BeTe in F-43m (+0.75% biaxial strain in the (001) plane) was studied in DFT-PBEsol, where its volume equals 22.3 Å³ per atom. Within LDA (VWN), InAl2N3 in P3m1 is found to have a mean electron effective mass of 0.21 electron masses. Within DFT-r2SCAN, PtAl in R-3m is found to have a resistivity times mean free path, ρλ (in the basal plane) of 13.68 10⁻¹⁶ Ω m² and a resistivity times mean free path, ρλ (along c) of 7.354 10⁻¹⁶ Ω m². Within DFT-PBEsol, titanium in P6/mmm, no. 191 (under biaxial strain of -1% in the (0001) plane) is found to have a strain normal to the (0001) plane of 0.464 %. GaAl2N3 in I4/mmm was studied in DFT-r2SCAN, where its calculated smallest direct gap equals 4.202 eV. When GaAl2N3 (alloy, P63mc) is measured, the band gap is 4.87 eV (film, optical transmittance and reflectance). B20 rhenium monosilicide was studied in DFT (LDA), where its lowest optical phonon at the zone centre (negative if imaginary) equals 129.9 cm⁻¹. Within DFT (LDA), hcp magnesium in P6₃/mmc, no. 194 is found to have a calculated band gap of 0.00 eV. When it is measured, the band gap is 0 eV (hex, a metal, no gap). Within DFT-PBEsol, HfMoSi in P3m1, no. 156 is found to have a volume of 17.3 Å³ per atom.